PET-OMAD-S (machine-learned potential) gives VTa2SiC4 (No. 156) a bulk modulus B of 210 GPa.
PBEsol+DMFT predicts that PtMnLaGe2 (No. 119) (-1% biaxial strain in the (001) plane) has a maximum long-time d-shell magnetic moment in the paramagnetic phase of 3.243 μ_B and a largest instantaneous d-shell magnetic moment of 3.455 μ_B.
LDA+SOC gives Mn2SiGe (No. 4) a net spin moment of 0.5 μB per atom. In experiments on MnSi0.5Ge0.5 (alloy, B20 cubic chiral, P213), the saturation moment per atom is 0.5 μB (high-field magnetization).
DFT (PBEsol) gives L11 CoPt a theoretical bandgap of 0.0 eV. When CoPt (P4/mmm) is measured, the band gap is 0 eV (metallic, no gap).
PET-OMat-S (machine-learned potential) gives VFeSb2O8F2 (No. 2) a G_VRH of 48.30 GPa, an aggregate Young's modulus Y (VRH) of 116.7 GPa, a ν (Hill average) of 0.208, a polycrystalline longitudinal elastic wave velocity v_l of 5.376 km s⁻¹, an aggregate shear-wave velocity V_S of 3.263 km s⁻¹ and a θ_D from elastic constants of 450.8 K.
evGW@r2SCAN gives VLi3O4 (No. 139) (on the lattice of Li3NbO4) a theoretical bandgap of 2.0 eV. Measurements on unstrained VLi3O4 (Pmn21) find an optical gap of 3.87 eV (single crystal, UV-visible transmission edge).
rev-vdW-DF2 predicts that Pt2TiSe4Te2 (No. 8) has a ΔE_f of -0.6 eV per atom.
MGGAC gives C18H16Cl2N4O2Te2 (No. 2) a theoretical minimum direct band gap of 2.053 eV.